First-principles data

Formula, Symmetry, Case, lab value, Functional, Remark, Mean atomic volume [Å^3/atom]
ZrAgZnC2, I-4m2, -2.4% biaxial strain in the (001) plane, -, r²SCAN, -, 18.3
wurtzite magnesium telluride, -, +1.5% equibiaxial strain in (0001), unstrained MgTe (P63mc): volume = 32.42 Å³/atom (diffraction), optB88-vdW, -, 35.1
ordered Hg₀.₅Zn₀.₅Se₀.₅Te₀.₅, P3m1, +3% equibiaxial strain in (112̄0), -, Stillinger-Weber (force field), -, 29.1
ordered Na₀.₅Li₀.₅NbO₃, R3, +0.8% equibiaxial strain in (112̄0), -, PET-OMAD-S+D3(BJ) (machine-learned potential), -, 11.2
Zr₄AlN₃, P6₃/mmc, at p = 2.5 GPa, -, GGA-PBEsol, -, 13.8
FePb2TaO6, Pmna, -, -, MACE-MPA-0 (machine-learned potential), not the ground state, 13.3
ordered GaTe₀.₂₅Se₀.₅S₀.₂₅, P3m1, -2.4% equibiaxial strain in (0001), -, LDA, -, 23.3
Y₃Sc₂In₃N₈, Cm, +1% equibiaxial strain in (010), -, GGA-PBEsol, -, 13.1